1. monoclinic ordered Sr0.5Ca0.5O2 in No. 5: r2SCAN, harmonic minimum optical phonon frequency at q = 0 (r2SCAN, imaginary given as negative) 132 cm^-1, highest zone-centre mode frequency from r²SCAN, neglecting LO–TO splitting 885 cm^-1, r2SCAN frequency of the softest cell-doubling mode (imaginary shown as negative) 71 cm^-1, r²SCAN minimum phonon frequency (negative if imaginary, otherwise set to 0) 0 cm^-1, maximum phonon wavenumber at the r2SCAN level 886 cm^-1, r2SCAN phonon frequency averaged over all modes 310 cm^-1
2. Mn5Si3-type Nb5Si3: r2SCAN, harmonic minimum optical phonon frequency at q = 0 (r2SCAN, imaginary given as negative) 31 cm^-1, highest zone-centre mode frequency from r²SCAN, neglecting LO–TO splitting 436 cm^-1, r2SCAN frequency of the softest cell-doubling mode (imaginary shown as negative) -26 cm^-1, r²SCAN minimum phonon frequency (negative if imaginary, otherwise set to 0) -26 cm^-1, maximum phonon wavenumber at the r2SCAN level 437 cm^-1
3. monoclinic BaB2S4 in No. 9: r2SCAN+rVV10, harmonic minimum optical phonon frequency at q = 0 (r2SCAN, imaginary given as negative) 65 cm^-1, highest zone-centre mode frequency from r²SCAN, neglecting LO–TO splitting 909 cm^-1, r2SCAN frequency of the softest cell-doubling mode (imaginary shown as negative) 26 cm^-1, r²SCAN minimum phonon frequency (negative if imaginary, otherwise set to 0) 0 cm^-1, maximum phonon wavenumber at the r2SCAN level 918 cm^-1, r2SCAN phonon frequency averaged over all modes 348 cm^-1
4. tetragonal SrCa2Ti2O7 in No. 139: r2SCAN, harmonic minimum optical phonon frequency at q = 0 (r2SCAN, imaginary given as negative) 50 cm^-1, highest zone-centre mode frequency from r²SCAN, neglecting LO–TO splitting 710 cm^-1, r2SCAN frequency of the softest cell-doubling mode (imaginary shown as negative) -130 cm^-1, r²SCAN minimum phonon frequency (negative if imaginary, otherwise set to 0) -130 cm^-1, maximum phonon wavenumber at the r2SCAN level 854 cm^-1
5. B2 FeCo in No. 221: r2SCAN, harmonic minimum optical phonon frequency at q = 0 (r2SCAN, imaginary given as negative) 279 cm^-1, highest zone-centre mode frequency from r²SCAN, neglecting LO–TO splitting 279 cm^-1, r2SCAN frequency of the softest cell-doubling mode (imaginary shown as negative) 187 cm^-1, r²SCAN minimum phonon frequency (negative if imaginary, otherwise set to 0) 0 cm^-1, maximum phonon wavenumber at the r2SCAN level 315 cm^-1, r2SCAN phonon frequency averaged over all modes 234 cm^-1
6. hexagonal LiTaO2 in No. 194, element: Li: r2SCAN, harmonic minimum optical phonon frequency at q = 0 (r2SCAN, imaginary given as negative) 55 cm^-1, highest zone-centre mode frequency from r²SCAN, neglecting LO–TO splitting 694 cm^-1, r2SCAN frequency of the softest cell-doubling mode (imaginary shown as negative) 38 cm^-1, r²SCAN minimum phonon frequency (negative if imaginary, otherwise set to 0) 0 cm^-1, maximum phonon wavenumber at the r2SCAN level 720 cm^-1, r2SCAN phonon frequency averaged over all modes 377 cm^-1
7. cubic Ca4Al6O13 in No. 217: r2SCAN, harmonic minimum optical phonon frequency at q = 0 (r2SCAN, imaginary given as negative) 68 cm^-1, highest zone-centre mode frequency from r²SCAN, neglecting LO–TO splitting 868 cm^-1, r2SCAN frequency of the softest cell-doubling mode (imaginary shown as negative) 75 cm^-1, r²SCAN minimum phonon frequency (negative if imaginary, otherwise set to 0) 0 cm^-1, maximum phonon wavenumber at the r2SCAN level 907 cm^-1, r2SCAN phonon frequency averaged over all modes 431 cm^-1
8. tetragonal Li2CN2 in No. 139: r2SCAN+rVV10, harmonic minimum optical phonon frequency at q = 0 (r2SCAN, imaginary given as negative) 290 cm^-1, highest zone-centre mode frequency from r²SCAN, neglecting LO–TO splitting 2060 cm^-1, r2SCAN frequency of the softest cell-doubling mode (imaginary shown as negative) 51 cm^-1, r²SCAN minimum phonon frequency (negative if imaginary, otherwise set to 0) 0 cm^-1, maximum phonon wavenumber at the r2SCAN level 2219 cm^-1, r2SCAN phonon frequency averaged over all modes 570 cm^-1 [lab value: highest zone-centre phonon 2035 cm⁻¹ (powder, diffuse-reflectance FTIR)]
9. tetragonal Y2Ru in No. 140: r2SCAN, harmonic minimum optical phonon frequency at q = 0 (r2SCAN, imaginary given as negative) 77 cm^-1, highest zone-centre mode frequency from r²SCAN, neglecting LO–TO splitting 188 cm^-1, r2SCAN frequency of the softest cell-doubling mode (imaginary shown as negative) 35 cm^-1, r²SCAN minimum phonon frequency (negative if imaginary, otherwise set to 0) 0 cm^-1, maximum phonon wavenumber at the r2SCAN level 192 cm^-1, r2SCAN phonon frequency averaged over all modes 115 cm^-1
10. Mg3BN3 in P63/mmc: r2SCAN, harmonic minimum optical phonon frequency at q = 0 (r2SCAN, imaginary given as negative) 52 cm^-1, highest zone-centre mode frequency from r²SCAN, neglecting LO–TO splitting 1848 cm^-1, r2SCAN frequency of the softest cell-doubling mode (imaginary shown as negative) 28 cm^-1, r²SCAN minimum phonon frequency (negative if imaginary, otherwise set to 0) -67 cm^-1, maximum phonon wavenumber at the r2SCAN level 1848 cm^-1
11. orthorhombic perovskite CaTiO3: r2SCAN, harmonic minimum optical phonon frequency at q = 0 (r2SCAN, imaginary given as negative) -33 cm^-1, highest zone-centre mode frequency from r²SCAN, neglecting LO–TO splitting 813 cm^-1, r2SCAN frequency of the softest cell-doubling mode (imaginary shown as negative) 50 cm^-1, r²SCAN minimum phonon frequency (negative if imaginary, otherwise set to 0) -33 cm^-1, maximum phonon wavenumber at the r2SCAN level 813 cm^-1
12. orthorhombic LiCN in No. 62: r2SCAN, harmonic minimum optical phonon frequency at q = 0 (r2SCAN, imaginary given as negative) 57 cm^-1, highest zone-centre mode frequency from r²SCAN, neglecting LO–TO splitting 2174 cm^-1, r2SCAN frequency of the softest cell-doubling mode (imaginary shown as negative) 30 cm^-1, r²SCAN minimum phonon frequency (negative if imaginary, otherwise set to 0) 0 cm^-1, maximum phonon wavenumber at the r2SCAN level 2174 cm^-1, r2SCAN phonon frequency averaged over all modes 474 cm^-1
13. AuBe5-type HfNi5: r2SCAN, harmonic minimum optical phonon frequency at q = 0 (r2SCAN, imaginary given as negative) 107 cm^-1, highest zone-centre mode frequency from r²SCAN, neglecting LO–TO splitting 410 cm^-1, r2SCAN frequency of the softest cell-doubling mode (imaginary shown as negative) 85 cm^-1, r²SCAN minimum phonon frequency (negative if imaginary, otherwise set to 0) 0 cm^-1, maximum phonon wavenumber at the r2SCAN level 410 cm^-1, r2SCAN phonon frequency averaged over all modes 187 cm^-1
14. tetragonal Cu2InBS4 in No. 121: r2SCAN, harmonic minimum optical phonon frequency at q = 0 (r2SCAN, imaginary given as negative) 74 cm^-1, highest zone-centre mode frequency from r²SCAN, neglecting LO–TO splitting 631 cm^-1, r2SCAN frequency of the softest cell-doubling mode (imaginary shown as negative) 61 cm^-1, r²SCAN minimum phonon frequency (negative if imaginary, otherwise set to 0) 0 cm^-1, maximum phonon wavenumber at the r2SCAN level 650 cm^-1, r2SCAN phonon frequency averaged over all modes 261 cm^-1
15. rhombohedral LiC3O3N3H3Cl in No. 160: r2SCAN+rVV10, harmonic minimum optical phonon frequency at q = 0 (r2SCAN, imaginary given as negative) 32 cm^-1, highest zone-centre mode frequency from r²SCAN, neglecting LO–TO splitting 3201 cm^-1, r2SCAN frequency of the softest cell-doubling mode (imaginary shown as negative) -30 cm^-1, r²SCAN minimum phonon frequency (negative if imaginary, otherwise set to 0) -30 cm^-1, maximum phonon wavenumber at the r2SCAN level 3223 cm^-1
16. tetragonal HfZrSb in No. 139: r2SCAN, harmonic minimum optical phonon frequency at q = 0 (r2SCAN, imaginary given as negative) 78 cm^-1, highest zone-centre mode frequency from r²SCAN, neglecting LO–TO splitting 208 cm^-1, r2SCAN frequency of the softest cell-doubling mode (imaginary shown as negative) -18 cm^-1, r²SCAN minimum phonon frequency (negative if imaginary, otherwise set to 0) -18 cm^-1, maximum phonon wavenumber at the r2SCAN level 212 cm^-1
17. AgAl(SO4)2 in C2/m: r2SCAN+rVV10, harmonic minimum optical phonon frequency at q = 0 (r2SCAN, imaginary given as negative) 61 cm^-1, highest zone-centre mode frequency from r²SCAN, neglecting LO–TO splitting 1295 cm^-1, r2SCAN frequency of the softest cell-doubling mode (imaginary shown as negative) -27 cm^-1, r²SCAN minimum phonon frequency (negative if imaginary, otherwise set to 0) -27 cm^-1, maximum phonon wavenumber at the r2SCAN level 1306 cm^-1
18. tetragonal Mg2AgCd8 in No. 123: r2SCAN, harmonic minimum optical phonon frequency at q = 0 (r2SCAN, imaginary given as negative) 34 cm^-1, highest zone-centre mode frequency from r²SCAN, neglecting LO–TO splitting 189 cm^-1, r2SCAN frequency of the softest cell-doubling mode (imaginary shown as negative) -32 cm^-1, r²SCAN minimum phonon frequency (negative if imaginary, otherwise set to 0) -32 cm^-1, maximum phonon wavenumber at the r2SCAN level 201 cm^-1
19. CrB-type ScSi in Cmcm: r2SCAN, harmonic minimum optical phonon frequency at q = 0 (r2SCAN, imaginary given as negative) 194 cm^-1, highest zone-centre mode frequency from r²SCAN, neglecting LO–TO splitting 394 cm^-1, r2SCAN frequency of the softest cell-doubling mode (imaginary shown as negative) 97 cm^-1, r²SCAN minimum phonon frequency (negative if imaginary, otherwise set to 0) 0 cm^-1, maximum phonon wavenumber at the r2SCAN level 399 cm^-1, r2SCAN phonon frequency averaged over all modes 255 cm^-1
20. trigonal PtAg2 in No. 164: r2SCAN, harmonic minimum optical phonon frequency at q = 0 (r2SCAN, imaginary given as negative) 60 cm^-1, highest zone-centre mode frequency from r²SCAN, neglecting LO–TO splitting 165 cm^-1, r2SCAN frequency of the softest cell-doubling mode (imaginary shown as negative) 29 cm^-1, r²SCAN minimum phonon frequency (negative if imaginary, otherwise set to 0) 0 cm^-1, maximum phonon wavenumber at the r2SCAN level 195 cm^-1, r2SCAN phonon frequency averaged over all modes 119 cm^-1
21. cubic MoZn3 in No. 221: r2SCAN, harmonic minimum optical phonon frequency at q = 0 (r2SCAN, imaginary given as negative) 166 cm^-1, highest zone-centre mode frequency from r²SCAN, neglecting LO–TO splitting 252 cm^-1, r2SCAN frequency of the softest cell-doubling mode (imaginary shown as negative) 110 cm^-1, r²SCAN minimum phonon frequency (negative if imaginary, otherwise set to 0) 0 cm^-1, maximum phonon wavenumber at the r2SCAN level 267 cm^-1, r2SCAN phonon frequency averaged over all modes 176 cm^-1
22. ErCo3Ga2 in P6/mmm: r2SCAN, harmonic minimum optical phonon frequency at q = 0 (r2SCAN, imaginary given as negative) 56 cm^-1, highest zone-centre mode frequency from r²SCAN, neglecting LO–TO splitting 298 cm^-1, r2SCAN frequency of the softest cell-doubling mode (imaginary shown as negative) 46 cm^-1, r²SCAN minimum phonon frequency (negative if imaginary, otherwise set to 0) 0 cm^-1, maximum phonon wavenumber at the r2SCAN level 306 cm^-1, r2SCAN phonon frequency averaged over all modes 166 cm^-1
23. tetragonal Mn2Ga3 in No. 83: r2SCAN, harmonic minimum optical phonon frequency at q = 0 (r2SCAN, imaginary given as negative) 115 cm^-1, highest zone-centre mode frequency from r²SCAN, neglecting LO–TO splitting 238 cm^-1, r2SCAN frequency of the softest cell-doubling mode (imaginary shown as negative) 68 cm^-1, r²SCAN minimum phonon frequency (negative if imaginary, otherwise set to 0) 0 cm^-1, maximum phonon wavenumber at the r2SCAN level 246 cm^-1, r2SCAN phonon frequency averaged over all modes 159 cm^-1
24. tetragonal HfVSi in No. 129: r2SCAN, harmonic minimum optical phonon frequency at q = 0 (r2SCAN, imaginary given as negative) 116 cm^-1, highest zone-centre mode frequency from r²SCAN, neglecting LO–TO splitting 395 cm^-1, r2SCAN frequency of the softest cell-doubling mode (imaginary shown as negative) 79 cm^-1, r²SCAN minimum phonon frequency (negative if imaginary, otherwise set to 0) 0 cm^-1, maximum phonon wavenumber at the r2SCAN level 396 cm^-1, r2SCAN phonon frequency averaged over all modes 245 cm^-1